Calculated properties

DFT-LDA run on tetragonal Mn3FeNi2 [P4/mmm, no. 123], +3% biaxial strain in the (110) plane finished: net magnetic moment = 2.0 μB per atom
r2SCAN+rVV10 run on spinel MgV2O4 [Fd-3m], -0.8% uniaxial strain along [001] (remark: not the ground state) finished: net magnetic moment = 0.6 μB per atom
HSE06 hybrid DFT run on Fe4CoNi [P2/m] finished: net magnetic moment = 2.6 μB per atom
DFT-LDA run on L10 MnPd, +0.5% biaxial strain in the (001) plane finished: net magnetic moment = 0.0 μB per atom
HSE06 hybrid DFT run on tetragonal Au3AgNi2 [P4/mmm, no. 123] (remark: doubtful: the cell isn't fully relaxed) finished: net magnetic moment = 0.3 μB per atom
HISS run on tetragonal V2RhSi2 [P4/mbm, no. 127], on the lattice of Ti2RhSi2 finished: net magnetic moment = 0.6 μB per atom
r2SCAN meta-GGA run on CrTe2 [Pa-3] finished: net magnetic moment = 1.0 μB per atom [experimental value: CrTe2 (P-3m1): saturation moment per atom 0.5667 μB]
r2SCAN+rVV10 run on cubic Co3PtN [Pm-3m, no. 221], +2% biaxial strain in the (001) plane, other dimensions held finished: net magnetic moment = 1.1 μB per atom
HSE06 hybrid DFT run on rhombohedral TaIrCoAl [R3m, no. 160], -3% biaxial strain in the (110) plane finished: net magnetic moment = 0.0 μB per atom
BLYP run on MgCrO2 [P4/mmm] (remark: not the ground state) finished: net magnetic moment = 1.0 μB per atom
SCAN+rVV10 run on cubic CoMn [Pm-3m, no. 221] finished: net magnetic moment = 2.1 μB per atom
vdW-DF-cx run on monoclinic ordered MgVI0.5Br3.5 [Cm, no. 8] (remark: not the ground state) finished: net magnetic moment = 0.5 μB per atom
vdW-DF-cx run on trigonal ReSeTe [P3m1, no. 156], on the lattice of CrSeTe finished: net magnetic moment = 0.3 μB per atom
WC run on cubic Mn2CoGa [F-43m, no. 216], +2.4% biaxial strain in the (111) plane finished: net magnetic moment = 1.8 μB per atom [experimental value: unstrained Mn2CoGa (F-43m): saturation moment per atom 0.5125 μB (polycrystal, 5 K, SQUID VSM magnetisation)]
DFT (PBEsol) run on rhombohedral CoAl4As4Se [R3m, no. 160] finished: net magnetic moment = 0.2 μB per atom
DFT (PBEsol) run on inverse Heusler Ti2CoSi finished: net magnetic moment = 0.7 μB per atom
LDA (VWN) run on trigonal ordered MoS0.5SeTe0.5 [P3m1, no. 156], on the lattice of Sn2SSe2Te finished: net magnetic moment = 0.3 μB per atom
PBEsol+U run on orthorhombic Gd3Pd2Rh4In3 [Imm2, no. 44] finished: net magnetic moment = 1.8 μB per atom
HISS run on MnGaGe [P4/nmm], -1.2% biaxial strain in the (100) plane finished: net magnetic moment = 1.3 μB per atom [experimental value: unstrained MnGaGe (Cu2Sb type, P4/nmm): saturation moment per atom 0.553 μB]
DFT-LDA run on tetragonal K2MnCl4Br2 [I4/mmm, no. 139], +2.4% biaxial strain in the (001) plane finished: net magnetic moment = 0.3 μB per atom
r2SCAN meta-GGA run on rhombohedral GeCrTe3 [R-3, no. 148] finished: net magnetic moment = 0.6 μB per atom [experimental value: net moment 0.6 μB/atom (roughly, at 2 K, by SQUID magnetometry, on a single crystal)]
DFT (PBEsol) run on rhombohedral VGaF6 [R-3, no. 148], +2.25% biaxial strain in the (0001) plane finished: net magnetic moment = 0.2 μB per atom
OFR2 run on MnFeCoSn [Pmmm] finished: net magnetic moment = 1.6 μB per atom [experimental value: MnFeCoSn (F-43m): saturation moment per atom 1.025 μB (5 K, SQUID-VSM magnetometry)]
r2SCAN+rVV10 run on FeC2N2S2 [C2/m], -1.5% uniaxial strain along [100] (remark: not the ground state) finished: net magnetic moment = 0.6 μB per atom